DFT results

omega-Zr [P6/mmm, #191]; PBEsol; V/N: 22.2 Å3/atom; vs experiment: Zr (Im-3m): volume = 23.72 Å³/atom (diffraction)
V2Ni [Fmmm, #69], +2% equibiaxial strain in (010); optB86b-vdW; V/N: 12.4 Å3/atom
In2GaAl2P3Sb2 [Cm, #8]; MACE-MPA-0 (machine-learned potential); V/N: 26.0 Å3/atom
MoAu [Cmme]; LDA; V/N: 16.0 Å3/atom
SrGeSO6 [P312, #149]; PBEsol+D3(BJ); V/N: 11.6 Å3/atom
CaCdBr2 [R-3m, #166]; r²SCAN (remark: doubtful: two programs disagree under PBEsol); V/N: 42.0 Å3/atom
Zr2Sn [I4/mcm, #140]; r²SCAN; V/N: 22.9 Å3/atom
C2Si3 [C2/m]; r²SCAN; V/N: 12.2 Å3/atom
Ag2O3 [Fdd2], +3% uniaxial strain along [001]; r2SCAN+D4+SOC; V/N: 12.5 Å3/atom; vs experiment: unstrained Ag2O3 (Fdd2): volume = 12.36 Å³/atom (diffraction)
CsCdCl2Br [P4/mmm, #123]; r2SCAN+D4; V/N: 30.4 Å3/atom
LaFe2Ge2 [I4/mmm, #139]; HSE06; V/N: 17.0 Å3/atom
Rb2Li2TeSe [Imma]; mBEEF; V/N: 29.7 Å3/atom
Zr3Ru [Immm, #71]; optB88-vdW; V/N: 19.9 Å3/atom
rock-salt BaO; LDA; V/N: 20.3 Å3/atom
TaNbBi2 [Pmm2, #25], -2% equibiaxial strain in (010); PET-MAD-S 1.6 (machine-learned potential); V/N: 22.5 Å3/atom
Sr2N2Cl [C2/c, #15]; HISS; V/N: 19.8 Å3/atom
BeHg3TeS3 [R3m, #160]; mBEEF; V/N: 25.0 Å3/atom
InAlPAs [R3m, #160], +2% equibiaxial strain in (0001); PBEsol+D3(BJ); V/N: 24.1 Å3/atom
InAl3N3As [R3m]; PBEsol; V/N: 14.2 Å3/atom
Cu3GaS4 [I-42m, #121]; LDA; V/N: 17.2 Å3/atom
Ta9Sn2Pb [C2/m, #12], -3.6% equibiaxial strain in (100); PBEsol; V/N: 18.2 Å3/atom
ZrNi2Cu3 [P6/mmm, #191]; PBEsol; V/N: 12.9 Å3/atom
MnCo5Sb [P4/mmm, #123]; MACE-MPA-0 (machine-learned potential); V/N: 13.0 Å3/atom
SrCa2O3 [P-3m1, #164]; rigid-ion Morse (force field); V/N: 14.6 Å3/atom
CaMo2O5 [P21/m, #11], -1.5% equibiaxial strain in (100); PBEsol (remark: doubtful: it relaxed to a cell whose proportions differ from the given one's by over 8%); V/N: 12.6 Å3/atom
WSTe [P-6m2, #187]; r2SCAN+D3(BJ); V/N: 21.4 Å3/atom
Al3NAs2 [I-4m2, #119], P = 8 GPa; WC; V/N: 16.5 Å3/atom
InMgF3 [Pm-3m, #221]; PBEsol; V/N: 13.4 Å3/atom
Ga4In2PSb5 [P3m1, #156]; MACE-MPA-0 (machine-learned potential); V/N: 30.3 Å3/atom
rutile SnO2, +2% equibiaxial strain in (100); rigid-ion Morse (force field); V/N: 12.2 Å3/atom; vs experiment: unstrained SnO2 (P42/mnm): volume = 11.91 Å³/atom (diffraction)
CoCu2In2 [P3m1, #156], P = 4 GPa; r²SCAN (remark: doubtful); V/N: 15.8 Å3/atom
HfZrSnN [P-6m2, #187]; LAK; V/N: 17.5 Å3/atom